| crystal | symmetry | theory | remark | formation enthalpy [eV/atom] | measured |
|---|---|---|---|---|---|
| Fe3Ge2 | P-6m2 | DFT (LDA) | - | -0.2 | - |
| RbLuTi2O6 | Amm2 | MACE-MPA-0 (machine-learned potential) | - | -3.1 | - |
| hP12-WB2 | P63/mmc | DFT-PBEsol | - | -0.4 | - |
| Sr2GeSi2O8 | #100 | DFT-PBE | - | -2.6 | - |
| TaNbN | #129 | SCAN | doubtful: it includes the strain energy of another functional's geometry | -0.8 | - |
| MgHgZn2S4 | #156 | DFT-PBEsol | doubtful: it includes the strain energy of another functional's geometry | -0.8 | - |
| Li4Ga4SSe7 | #156 | DFT (LDA) | doubtful: it includes the strain energy of another functional's geometry | -0.6 | - |
| GeZrO4 | #166 | MACE-MPA-0+D3(BJ) (machine-learned potential) | doubtful: it relaxed to a cell whose proportions differ from the given one's by over 8% | -2.4 | - |
| HfTaSi | #62 | TPSS | doubtful: it includes the strain energy of another functional's geometry | -0.7 | - |
| AuInSSe | #160 | DFT-PBEsol | doubtful: it includes the strain energy of another functional's geometry | -0.2 | - |
| WCuAl4 | Cmme | PET-MAD-S 1.6 (machine-learned potential) | - | 0.0 | - |
| PbSi4C5 | #82 | DFT-PBE | doubtful: it includes the strain energy of another functional's geometry | 0.1 | - |
| SnCd2ZnO4 | #156 | PBE+D3(BJ) | doubtful: it includes the strain energy of another functional's geometry | -1.1 | - |
| W5Ta | Cmmm | rSCAN | doubtful: it includes the strain energy of another functional's geometry | 0.0 | - |
| Hg3ZnS2Se2 | Cm | DFT-PBEsol | - | -0.3 | - |
| HfMo2N3 | #194 | WC | doubtful: it includes the strain energy of another functional's geometry | -0.9 | - |
| BaPbGe2O6 | #123 | DFT-PBE | - | -1.7 | - |
| MoSeTe | #164 | DFT-PBE | doubtful: it includes the strain energy of another functional's geometry | -0.4 | - |
| CsCl-type RbBr | #221 | revPBE+D3(BJ) | - | -2.0 | RbBr (Fm-3m): formation enthalpy = -389 kJ/mol (298 K) |
| zinc-blende SiGe | #216 | SCAN | - | 0.0 | - |
| Ti2N | #166 | DFT-r2SCAN | - | -1.4 | Ti2N (P42/mnm): formation enthalpy = -397.4 kJ/mol (handbook value quoted as experimental) |
| WMoN2 | #156 | DFT-PBE | doubtful: it includes the strain energy of another functional's geometry | -0.3 | - |
| Ga2AlP3 | #156 | DFT-PBE | doubtful: it includes the strain energy of another functional's geometry | -0.5 | - |
| Ca2SnTiO6 | #123 | SevenNet-l3i5 (machine-learned potential) | - | -2.6 | - |